Calculated properties

* YAg4Zn2 (space group I4/mmm): HSE06 hybrid DFT atomic volume 18.6 Å³ per atom
* L12 CdPt3, -1.6% isotropic strain within the (001) plane: DFT (PBEsol) atomic volume 15.6 Å³ per atom
* AlB2-type YSi2, ε_[0001] = +1.6%, uniaxial: SOGGA atomic volume 18.5 Å³ per atom; vs measured: unstrained YSi2 (P6/mmm): volume 17.71 Å³/atom (diffraction)
* CaSn2O5 (calcium tin oxide) (space group Cmcm): r2SCAN meta-GGA atomic volume 14.3 Å³ per atom
* Y2NiGe (space group Amm2): HSE06 hybrid DFT atomic volume 21.7 Å³ per atom
* α-Cr2Ti, +1.5% isotropic strain within the (001) plane: HSE06 hybrid DFT atomic volume 13.1 Å³ per atom; vs measured: unstrained Cr2Ti (P63/mmc): volume 14.05 Å³/atom (diffraction)
* ordered CdSe0.5Te0.5 (space group Pmmn): PET-OMAD-S (machine-learned potential) atomic volume 24.7 Å³ per atom
* TlGaCl2F4 (space group C2/m): DFT (PBEsol) atomic volume 16.7 Å³ per atom
* V6NiPt intermetallic (space group Pm-3): MS1 atomic volume 13.1 Å³ per atom
* chalcopyrite InCuS2: r2SCAN meta-GGA atomic volume 21.2 Å³ per atom; vs measured: volume 21.22 Å³/atom (diffraction)
* Al7NP6 (space group I-4m2): PET-OMAD-S (machine-learned potential) atomic volume 18.6 Å³ per atom
* Ni2SnO4 (space group Fd-3m): r2SCAN meta-GGA (remark: not the ground state) atomic volume 11.1 Å³ per atom
* LaAuZn2Sn (space group I4mm): SG4 atomic volume 21.4 Å³ per atom
* Rb2HgGeSe4 (space group I-42m), -1% biaxial strain in the (100) plane: rSCAN atomic volume 29.7 Å³ per atom
* RuRhPt2 (space group P4/mmm): DFT-LDA atomic volume 13.9 Å³ per atom
* WSi2C3 (space group P3m1): r2SCAN meta-GGA atomic volume 11.2 Å³ per atom